HSE06@PBE run on GaIn3TeSe3 (P3m1), +2% [0001] uniaxial strain finished: calculated VBM–CBM gap = 1.07 eV
LAK run on Li2GeMoS6 (R-3) finished: calculated VBM–CBM gap = 0.00 eV
LDA run on Al3InO6 (Pm) finished: calculated VBM–CBM gap = 1.53 eV
PBE0 run on Al3PAsSb (P3m1), +1% [11-20] uniaxial strain finished: calculated VBM–CBM gap = 1.83 eV
B3LYP run on PtK2Br4 (P4/mmm), (001) in-plane biaxial strain of +0.8% finished: calculated VBM–CBM gap = 3.14 eV
GW (G0W0 from PBE) run on TeSe (P3221) finished: calculated VBM–CBM gap = 0.39 eV [expt.: Se0.5Te0.5 (alloy, P3121): optical gap 0.75 eV (approximate, nominal composition, optical absorption)]
PBE0@PBE run on 3C-SiC, P = 5 GPa finished: calculated VBM–CBM gap = 2.89 eV [expt.: SiC (β, sphalerite, F-43m) at ambient pressure: band gap 2.3 eV (298 K)]
optB88-vdW run on SnGeSi (P3m1), +2.4% [0001] uniaxial strain, lateral dimensions fixed finished: calculated VBM–CBM gap = 0.00 eV
PBEsol run on Hf7CN6 (R-3m), (0001) in-plane biaxial strain of -1% finished: calculated VBM–CBM gap = 0.00 eV
PBE0 run on SnFeCu2S4 (Fmm2), +1% [100] uniaxial strain finished: calculated VBM–CBM gap = 1.90 eV [expt.: unstrained SnFeCu2S4 (tetragonal stannite, I-42m): band gap 1.39 eV (powder, UV-Vis-NIR absorption)]
PBEsol run on AgO (P42/mmc), (001) in-plane biaxial strain of -1.6% finished: calculated VBM–CBM gap = 0.00 eV [expt.: unstrained AgO (P21/c): band gap 1.1 eV (upper end of a quoted experimental range)]
PBE0@PBE run on ilmenite CdSnO3 (R-3), +3% uniaxial strain along [0001] finished: calculated VBM–CBM gap = 3.52 eV [expt.: unstrained CdSnO3 (ilmenite, R-3): band gap 3.07 eV]
r2SCAN run on Lu2YLaO6 (Pm), -1% [100] uniaxial strain finished: calculated VBM–CBM gap = 4.07 eV
PBEsol run on Ge3C2S2 (P3), (0001) in-plane biaxial strain of +1% finished: calculated VBM–CBM gap = 0.00 eV
LDA run on VWS4 (P-6m2), +1% [1-100] uniaxial strain finished: calculated VBM–CBM gap = 0.00 eV
HSE06 run on MgLi6O4 (P63mc) finished: calculated VBM–CBM gap = 5.92 eV